First-principles data

Crystal, Space group, Case, Functional, Computed energy gap [eV], experiment
Au2 Cl8 Cs1 K1, "C2, #5", "(1,1) superlattice", GGA-PBEsol, 2.00, -
CsRbHfF4Br2, Cm, 1 + 1 superlattice, rVV10, 4.56, -
Rh1 V2, "C2/m, #12", -, HISS, 0.00, -
Cu5 Mn2 Ni5, "Pmc21, #26", "(2,2) superlattice", HISS, 0.00, -
Cr1 N4 W1 Zn2, "P3m1, #156", "(2,2) superlattice", WC, 0.00, -
BaSrS6, C2, 1 + 1 superlattice, HSE, 2.27, -
Al1 Sc1 Te3, "Imm2, #44", "(1,1) superlattice", MS1, 1.72, -
KBaP, F-43m, -, DD-RSH-CAM, 2.11, -
A15 V3Pd, Pm-3n, -, HSE, 0.00, "band gap 0 eV (A15, a metal, no gap)"
rutile SnO2, -, -, r²SCAN, 1.77, "band gap 3.8 eV (rutile, powder, UV-vis-NIR diffuse reflectance)"
Cu2 Ga2 Hf1 Zr1, "P-6m2, #187", "(2,2) superlattice", OFR2, 0.00, -
F1 I2 La1, -, isolated sheet, HSE12, 4.15, -
Cu6 In1 Sn1, "P-6m2, #187", "(1,1) superlattice", r²SCAN, 0.00, -
At2 Pb1, -, "isolated sheet, bilayer, 0° twist, At over deeper-lying At", LDA (VWN), 1.71, -
Cd1 K1 O2 Tl1, "I4mm, #107", -, r²SCAN, 1.21, -
Ge1 Ni1 Pt1 Sr1, "P2/m, #10", "(1,1) superlattice", r²SCAN, 0.00, -
Ga1 Nb1, "I41/amd, #141", -, revTPSS, 0.00, -
Hf2Au2InGa, R3m, 1 + 1 superlattice, SCAN, 0.74, -
Bi4 S1 Se1 Te1, "R3m, #160", "(1,1) superlattice", r2SCAN+D3(BJ), 0.00, -
N1 Ti2 Zn1, "Cmcm, #63", -, SG4, 0.00, -
Ag2 La1 Y1, "Fm-3m, #225", -, r²SCAN, 0.00, -
Ba8 Ge1 P2 Pb1, "P4/mmm, #123", "(1,1) superlattice", SG4, 0.00, -
C2 Hf1 N2 Ta1 Ti2, "C2/m, #12", "(2,2) superlattice", HSE, 0.00, -
C1 Ga1 Mn1 Zr1, "P-6m2, #187", -, AM05, 0.00, -